DFT results

Compound, Space group, Case, Functional, Remark, Result, measured
L12 Rh3Ta, "Pm-3m, cubic", -, rVV10, -, energy of formation -0.59 eV per atom, -
Au4CuGa, Cmmm, -, optB86b-vdW, -, density of states within about 0.2 eV of the Fermi level 0.331 states/eV per atom, -
η-AuSn4, "Ccce, orthorhombic", -, HSE12s, -, lowest optical phonon at the zone centre (negative if imaginary) 32.57 cm⁻¹, -
BeZnS2, Pmc21, -, LDA, -, calculated band gap 3.04 eV, -
AuCu7, "Fm-3m, cubic", -, EAM (force field), -, longitudinal speed of sound in a polycrystal 3.695 km/s; transverse speed of sound in a polycrystal 1.582 km/s; elastic Debye temperature 229.3 K, -
Ge4Si3Sn, "R3m, rhombohedral", -, PET-MAD-S 1.6 (machine-learned potential), -, volume 23.1 Å³ per atom, -
In2Te, "R-3m, rhombohedral", -, LDA, -, density of states within about 0.2 eV of the Fermi level 0.361 states/eV per atom, -
nickel monoboride (NiB), "Pnma, orthorhombic", -, RPA@r2SCAN, -, energy of formation -0.15 eV per atom, NiB (Cmcm): formation enthalpy -46 kJ/mol (quoted from thermochemical reference data)
Al3MgSr, "I-4m2, tetragonal", -, rSCAN, -, density of states within about 0.2 eV of the Fermi level 0.255 states/eV per atom, -
Al3CuRh2, "P4/mmm, tetragonal", -, optB88-vdW, -, density of states within about 0.2 eV of the Fermi level 0.242 states/eV per atom, -
L12 TiAl3, Pm-3m, -, HSE06, -, density of states within about 0.4 eV of the Fermi level 0.434 states/eV per atom, -
AsGaIn2PSb, "Cm, monoclinic", under +1.12% shear between [100] and [010], r2SCAN, -, mean distance to the nearest neighbour 2.506 Å; shortest distance from As to its first shell of neighbours 2.517 Å; longest distance from As to its first shell of neighbours 2.651 Å, -
MgGaAsO, Pca21, -, MACE-MPA-0 (machine-learned potential), without LO-TO splitting, top optical phonon 373 cm⁻¹, -
cubic perovskite barium metastannate, -, -, r2SCAN, -, volume 14.1 Å³ per atom, volume 13.87 Å³/atom (diffraction)
Ti2AgAl3, Cmmm, -0.75% biaxial strain in the (010) plane, PBEsol, without LO-TO splitting, top optical phonon 349 cm⁻¹, -
t-hafnium(IV) oxide, -, "ε_[001] = +4.5%, uniaxial", r2SCAN, -, volume 11.3 Å³ per atom, unstrained HfO2 (P21/c): volume 11.53 Å³/atom (diffraction)
cesium bromodichloride (CsBrCl2), "R-3m, rhombohedral", -, HSE06, -, calculated smallest direct gap 4.073 eV; hole mass (harmonic mean over directions) 2.712 m_e; shear modulus (Hill average) 4.44 GPa; Young's modulus (Hill average) 11.50 GPa; elastic constant C11 15.16 GPa; elastic constant C12 7.14 GPa, -
Ca2GaZn, "Fm-3m, cubic", using the Ca2AuGa cell parameters, HSE06, -, density of states within about 0.2 eV of the Fermi level 0.443 states/eV per atom; mean Fermi velocity 8.495 10⁵ m/s, -
Br4KRbTl2, "P2/m, monoclinic", -, r2SCAN, -, volume 38.2 Å³ per atom, -
F6InThTl, "P-6, hexagonal", -, rSCAN, -, calculated band gap 2.78 eV, -
Ge3Si, "R3m, rhombohedral", -, r2SCAN, -, energy of formation 0.01 eV per atom, -
AlHgScZn, "F-43m, cubic", -, LDA, -, calculated band gap 0.00 eV, -
AlCo3, "Fm-3m, cubic", -, WC, -, net moment 1.02 μB per atom, -
Pt2PdCu3, P4/mmm, -, r2SCAN+D3(BJ), -, calculated band gap 0.00 eV, -